Simulation summary

MACE-MPA-0 (machine-learned potential) predicts that the (110) surface of cubic Bi1 Pd1 Yb1 (F-43m) (7.0 Å film) has a surface energy of 0.83 J/m2.
LDA predicts that a Sb-for-W substitution in scheelite-type CaWO4 (25% Sb) has a total spin magnetic moment of the cell of 1.001 μB and a maximum local spin moment of 0.168 μB.
r²SCAN+SOC predicts that the (110) surface of orthorhombic Pt3 Si4 Zr2 (Cmce) (7.6 Å film) has a density of states within about 0.2 eV of the Fermi energy of 0.375 states/eV per atom.
PBEsol predicts that tetragonal Be1 Cu2 Si1 Te4 (I-42m) has a modulus of rigidity (Hill average) of 29.91 GPa, an E_Hill of 77.24 GPa, an elastic stiffness constant C11 of 86.97 GPa, an elastic stiffness constant C12 of 47.95 GPa and an elastic stiffness constant C13 of 48.69 GPa.
r2SCAN gives the (10-10) surface of rhombohedral Ag1 Al4 Ge2 Y1 (R-3m) (6.1 Å film) an average nearest-neighbor distance ⟨d_NN⟩ of 2.563 angstrom, a film thickness t from the outermost nuclear positions of 5.316 angstrom and a min. internuclear distance of 2.401 angstrom.
HSE06 gives a Sb-for-Te substitution (site 1 of 2) in triclinic Ge6 S3 Se1 Te2 (P1) (1 in 4) (remark: doubtful: it includes the strain energy of another functional's geometry) a substitution energy of 0.76 eV.
PBEsol predicts that a Pb-for-Al substitution in a sheet of Al1 Cl3 (1 in 8) has a total spin magnetic moment of the cell of 1 μB and a maximum local spin moment of 0.194 μB.
HISS gives the (10-10) surface of hexagonal Ba1 O3 Pd1 (P63mc) (19.6 Å film) a computed bandgap energy of 4.10 eV.
MS1 gives monoclinic Ga3 Hf3 Zn1 (C2/m) a density of states within about 0.4 eV of the Fermi energy of 0.490 states/eV per atom.
rev-vdW-DF2 gives monoclinic Hf3 S2 Se4 Te2 Ti1 (Cm) a heat of formation of -1.24 eV/atom.
BEEF-vdW predicts that Bi substituting for Ta in TaNb3Mo (P-1) (1 in 6) (remark: doubtful: it includes the strain energy of another functional's geometry) has a substitution energy of 1.03 eV.
HSE06 predicts that a neutral Sn vacancy (next to 3 Cu) in Sr3CuSn3 (P-1) (28-atom cell) has a density of states within about 0.4 eV of the Fermi energy of 0.239 states/eV per atom.
PET-OMat-S+D3(BJ) (machine-learned potential) gives rhombohedral Br4 H4 Hf4 S1 Te3 (R3m) a modulus of rigidity (Hill average) of 26.26 GPa, an E_Hill of 65.74 GPa, an elastic stiffness constant C11 of 146.6 GPa, an elastic stiffness constant C12 of 35.85 GPa, an elastic stiffness constant C13 of 9.93 GPa and an elastic stiffness constant C33 of 51.82 GPa.
HISS gives a (0001) film of Ru4Co (about 11 Å thick ({111} on the underlying cubic axes), with Ir for the outermost Ru) a net magnetization of 0.86 Bohr magnetons per atom.
HSE06 gives the (100) surface of orthorhombic Al4 Ga2 La1 (Cmmm) (10.6 Å film) a computed bandgap energy of 0.00 eV.
r2SCAN predicts that a neutral Ge vacancy defect (site 2 of 4) in monoclinic Ge4 La2 Pd1 Rh1 (Pm) (32-atom cell, from the pure elements) has a formation energy of 1.92 eV.
r²SCAN+rVV10 predicts that a sheet of MnRhCl6 (C2) (2 layers) has an IP of 6.82 eV.
HSE06 gives the (001) surface of orthorhombic Cs1 I3 Yb1 (Pnma) (4.2 Å film) (remark: 4f levels left out) an IP of 6.38 eV.
HLE16 gives the (11-20) surface of Li3CuCl4 (R3m) (7.6 Å film) an IP of 7.05 eV.
r2SCAN gives tetragonal As3 Ge1 La2 Pd4 (P-4m2) a lattice constant a of 4.396 angstrom and a c-axis length of 10.14 angstrom.
LDA gives L12 Pt3In a density of states within about 0.4 eV of the Fermi energy of 0.721 states/eV per atom.
PBEsol+D3(BJ) predicts that Au substituting for Cu (5-fold site) in Sr2MgCu3As4 (C222) (1 in 9) (remark: doubtful: it includes the strain energy of another functional's geometry) has a substitution energy of 0.32 eV.
r2SCAN gives a neutral P antisite on the Bi site in rhombohedral Bi1 P1 Sc2 (R3m) (28-atom cell, from the pure elements) a formation energy of -0.58 eV.
r2SCAN gives the (11-20) surface of AlB2-type HfB2 (7.8 Å film) a surface energy of 3.76 J/m2.
mTASK predicts that CoSb2O6 (P-31m) (remark: not the ground state) has a maximum local spin moment of 2.864 μB. Measurements on CoSb2O6 (P42/mnm) find an ordered moment of 3.3 μB (for Co, give or take 0.2, extrapolated to 0 K, by neutron diffraction).
HSE06 gives Co2NiPt2 (Amm2) (remark: doubtful: it includes the strain energy of another functional's geometry) an energy relative to the composition-weighted average of Co2Pt3 and Co2Ni3 in their I4/mmm forms of -14.37 meV atom⁻¹.
HSE06+D3(BJ) gives a Sb-for-S substitution in beta-GaS (P63/mmc) (1 in 16) (remark: doubtful: it includes the strain energy of another functional's geometry) a substitution energy of 3.28 eV.
BEEF-vdW predicts that a neutral Ge vacancy (site 1 of 7) in Sn2Ge7C3 (Cm) (48-atom cell, from the pure elements) (remark: doubtful: it includes the strain energy of another functional's geometry) has a formation energy of 1.13 eV.
PBEsol predicts that the (10-10) surface of trigonal Cl6 Pu1 Rb2 (P-3m1) (12.5 Å film) has a surface energy of 0.09 J/m2.
PET-OMat-S (machine-learned potential) predicts that a neutral N interstitial in KH2N (P21212) (32-atom cell, from the pure elements) (remark: doubtful: it relaxed to a cell whose proportions differ from the given one's by over 8%) has a formation energy of 1.50 eV.
r2SCAN gives the (100) surface of Cd4ZnSTe4 (Imm2) (6.7 Å film) (remark: doubtful: it includes the strain energy of another functional's geometry) a surface energy of 0.32 J/m2.
HISS gives monoclinic Mn2 Se4 Ti1 (Cm) a net magnetization of 1.43 Bohr magnetons per atom.